{"formula": "NaAuI4O12", "sg": "P1, no. 1", "case": "Si replacing I (Si_I) (site 2 of 4), substituted fraction x = 1/8", "xc": "HSE", "cell parameter a [angstrom]": 5.570, "unit-cell edge length b [angstrom]": 6.880, "unit cell dimension c [angstrom]": 8.188, "average nearest-neighbor distance at the 3-coordinate dopant site [angstrom]": 1.621, "ΔV_atom/V_atom [%]": -3.126}
{"formula": "Zr5Sb3Se", "sg": "P6_3/mcm, no. 193", "case": "As replacing Sb (As_Sb), substituted fraction x = 1/12", "xc": "r²SCAN", "cell parameter a [angstrom]": 8.522, "unit cell dimension c [angstrom]": 6.106, "average nearest-neighbor distance at the 13-coordinate dopant site [angstrom]": 3.186, "ΔV_atom/V_atom [%]": -0.874}
{"formula": "orthorhombic perovskite SmScO3", "xc": "GGA-PBEsol", "cell parameter a [angstrom]": 5.725, "unit-cell edge length b [angstrom]": 7.898, "unit cell dimension c [angstrom]": 5.504, "mass density [g/cm3]": 6.495, "mean nearest-neighbour distance [angstrom]": 2.119, "smallest interatomic separation [angstrom]": 2.078, "measured": "a = 5.758, b = 7.975, c = 5.531 Å (diffraction, on the paper's own axes)"}
{"formula": "Sc4InBiN2", "sg": "P-6m2, no. 187", "xc": "r²SCAN", "cell parameter a [angstrom]": 3.329, "unit cell dimension c [angstrom]": 14.54, "mass density [g/cm3]": 6.327, "mean nearest-neighbour distance [angstrom]": 2.463, "smallest interatomic separation [angstrom]": 2.227}
{"formula": "Hf3TiIn", "sg": "Cmcm, no. 63", "case": "Ta replacing Hf (Ta_Hf) (site 2 of 3), with 8.33% tantalum", "xc": "r²SCAN", "cell parameter a [angstrom]": 4.121, "unit-cell edge length b [angstrom]": 22.87, "unit cell dimension c [angstrom]": 4.404, "average nearest-neighbor distance at the 12-coordinate dopant site [angstrom]": 3.062, "ΔV_atom/V_atom [%]": -1.121}
{"formula": "orthorhombic CaCl2", "sg": "Pnnm, no. 58", "case": "Na replacing Ca (Na_Ca), substituted fraction x = 1/8", "xc": "GGA-PBEsol", "cell parameter a [angstrom]": 6.345, "unit-cell edge length b [angstrom]": 6.346, "unit cell dimension c [angstrom]": 4.127, "average nearest-neighbor distance at the 6-coordinate dopant site [angstrom]": 2.763, "ΔV_atom/V_atom [%]": 0.302}
{"formula": "orthorhombic CdP2", "xc": "HSE", "cell parameter a [angstrom]": 9.936, "unit-cell edge length b [angstrom]": 5.441, "unit cell dimension c [angstrom]": 5.209, "measured": "a = 9.9, b = 5.408, c = 5.171 Å (diffraction, on the paper's own axes)"}
{"formula": "GaAl2P2Sb", "sg": "I-4m2, no. 119", "case": "In replacing Ga (In_Ga), substituted fraction x = 1/5", "xc": "r²SCAN", "cell parameter a [angstrom]": 4.047, "unit cell dimension c [angstrom]": 17.22, "average nearest-neighbor distance at the 4-coordinate dopant site [angstrom]": 2.567, "ΔV_atom/V_atom [%]": 1.478}
{"formula": "In4Ga3P3As4", "sg": "Cm, no. 8", "case": "Sn replacing In (Sn_In) (next to 3 As and 1 P), substituted fraction x = 1/12", "xc": "r²SCAN", "cell parameter a [angstrom]": 7.165, "unit-cell edge length b [angstrom]": 4.145, "unit cell dimension c [angstrom]": 23.75, "average nearest-neighbor distance at the 4-coordinate dopant site [angstrom]": 2.596, "ΔV_atom/V_atom [%]": 0.873}
{"formula": "TaNbCo", "sg": "Fmmm, no. 69", "xc": "r²SCAN", "cell parameter a [angstrom]": 4.983, "unit-cell edge length b [angstrom]": 8.490, "unit cell dimension c [angstrom]": 8.709}
{"formula": "Pd8Zn2Se", "sg": "P4/mmm, no. 123", "case": "Br replacing Se (Br_Se), substituted fraction x = 1/4", "xc": "r²SCAN", "cell parameter a [angstrom]": 3.898, "unit cell dimension c [angstrom]": 11.12, "average nearest-neighbor distance at the 8-coordinate dopant site [angstrom]": 2.636, "ΔV_atom/V_atom [%]": 0.809}
{"formula": "zircon ScVO4", "case": "Te replacing vanadium (Te_V), substituted fraction x = 1/8", "xc": "HSE", "cell parameter a [angstrom]": 6.785, "unit cell dimension c [angstrom]": 6.190, "average nearest-neighbor distance at the 4-coordinate dopant site [angstrom]": 1.894, "ΔV_atom/V_atom [%]": 1.819}
{"formula": "Cs2Ge3Te5", "sg": "C2/m, no. 12", "case": "Al replacing Ge (Al_Ge) (6-fold site), substituted fraction x = 1/9", "xc": "r²SCAN", "cell parameter a [angstrom]": 17.61, "unit-cell edge length b [angstrom]": 4.450, "unit cell dimension c [angstrom]": 11.27, "average nearest-neighbor distance at the 6-coordinate dopant site [angstrom]": 2.850, "ΔV_atom/V_atom [%]": 0.382}
{"formula": "KTaO3", "sg": "Pm-3m, no. 221", "case": "Cs replacing K (Cs_K), with 14.3% cesium", "xc": "HSE", "cell parameter a [angstrom]": 4.004, "average nearest-neighbor distance at the 12-coordinate dopant site [angstrom]": 2.876, "ΔV_atom/V_atom [%]": 1.227}
{"formula": "MnPd5Ga", "sg": "P4/mmm, no. 123", "case": "Ag replacing Pd (Ag_Pd) (12-fold site), substituted fraction x = 1/20", "xc": "GGA-PBEsol", "cell parameter a [angstrom]": 3.943, "unit cell dimension c [angstrom]": 6.818, "average nearest-neighbor distance at the 12-coordinate dopant site [angstrom]": 2.767, "ΔV_atom/V_atom [%]": 0.481}
{"formula": "AgGaTe2", "sg": "I-42d", "xc": "HSE", "cell parameter a [angstrom]": 6.384, "unit cell dimension c [angstrom]": 12.13, "measured": "a = 6.301, c = 11.96 Å (chalcopyrite, 298 K)"}
{"formula": "MgGeO3 ilmenite", "case": "S replacing O (S_O), with 16.7% sulfur", "xc": "HSE", "cell parameter a [angstrom]": 5.164, "unit cell dimension c [angstrom]": 15.59, "average nearest-neighbor distance at the 4-coordinate dopant site [angstrom]": 2.519, "ΔV_atom/V_atom [%]": 21.26}
{"formula": "Mn3AuN", "sg": "Pm-3m, no. 221", "case": "C replacing N (C_N), substituted fraction x = 1/8", "xc": "r²SCAN", "remark": "not the ground state", "cell parameter a [angstrom]": 4.022, "average nearest-neighbor distance at the 6-coordinate dopant site [angstrom]": 2.004, "ΔV_atom/V_atom [%]": 0.245}
{"formula": "Ti3Se", "sg": "Cmcm, no. 63", "xc": "r²SCAN", "cell parameter a [angstrom]": 3.410, "unit-cell edge length b [angstrom]": 9.532, "unit cell dimension c [angstrom]": 8.016, "mass density [g/cm3]": 5.674, "mean nearest-neighbour distance [angstrom]": 2.589, "smallest interatomic separation [angstrom]": 2.566}
{"formula": "Zn2Si2PAs3", "sg": "C2", "case": "Ge substituting for P, 1 in 4", "xc": "r²SCAN", "cell parameter a [angstrom]": 12.25, "unit-cell edge length b [angstrom]": 5.563, "unit cell dimension c [angstrom]": 5.533, "average nearest-neighbor distance at the 4-coordinate dopant site [angstrom]": 2.400, "ΔV_atom/V_atom [%]": 0.978}
{"formula": "ordered Sr0.5Ca0.5O2", "sg": "C2, no. 5", "case": "La replacing Ca (La_Ca), substituted fraction x = 1/9", "xc": "r²SCAN", "cell parameter a [angstrom]": 7.046, "unit-cell edge length b [angstrom]": 3.740, "unit cell dimension c [angstrom]": 7.305, "average nearest-neighbor distance at the 8-coordinate dopant site [angstrom]": 2.483, "ΔV_atom/V_atom [%]": 1.529}
{"formula": "Ta3Nb3AsP5", "sg": "P1", "case": "Hf substituting for Ta (next to 4 As and 2 P), 1 in 12", "xc": "GGA-PBEsol", "cell parameter a [angstrom]": 3.339, "unit-cell edge length b [angstrom]": 3.338, "unit cell dimension c [angstrom]": 17.21, "average nearest-neighbor distance at the 6-coordinate dopant site [angstrom]": 2.585, "ΔV_atom/V_atom [%]": 0.527}
{"formula": "Sr2ZnNSb", "sg": "P21/m", "xc": "r²SCAN", "cell parameter a [angstrom]": 7.102, "unit-cell edge length b [angstrom]": 4.198, "unit cell dimension c [angstrom]": 8.845}
{"formula": "ordered PbSe0.5S0.5", "sg": "P4/nmm, no. 129", "xc": "r²SCAN", "cell parameter a [angstrom]": 4.308, "unit cell dimension c [angstrom]": 12.13}